Simulation summary

[r²SCAN] ScMg2Rh5P2 (P4/mbm): average volume per atom = 15.1 Å³/atom
[r2SCAN+rVV10] Y₅NiBi₂ intermetallic (Pnma, No. 62): average volume per atom = 27.4 Å³/atom
[r2SCAN+rVV10] CaScSb₂ (calcium scandium antimonide) (R3̄m, No. 166): average volume per atom = 28.4 Å³/atom
[r2SCAN+rVV10] Ga2AlTe3 (C2/m): average volume per atom = 30.8 Å³/atom
[r2SCAN+U] CoFe₂P₃O₁₂ (R3̄c, No. 167): average volume per atom = 11.8 Å³/atom
[r²SCAN] MgCrB₄ (magnesium chromium boride) (P6/mmm, No. 191): average volume per atom = 8.7 Å³/atom
[r2SCAN+rVV10] NaLi2NpBr6 (R3): average volume per atom = 27.7 Å³/atom
[r²SCAN] SrRu₂Ga₃ intermetallic (Cmcm, No. 63): average volume per atom = 18.8 Å³/atom
[r²SCAN] ScZrCoGe₂ (scandium zirconium cobalt germanide) (C2/m, No. 12): average volume per atom = 16.9 Å³/atom
[r2SCAN+rVV10] Na₂SiO₂(OH)₂·4H₂O (P1̄, No. 2): average volume per atom = 9.2 Å³/atom
[r²SCAN] Pd₈AlGe₂ (palladium aluminum germanide) (Immm, No. 71): average volume per atom = 15.0 Å³/atom
[r²SCAN] Na₁₀YbSn₁₂ intermetallic (I4̄3m, No. 217): average volume per atom = 30.5 Å³/atom; vs observed: volume 30.35 Å³/atom (diffraction)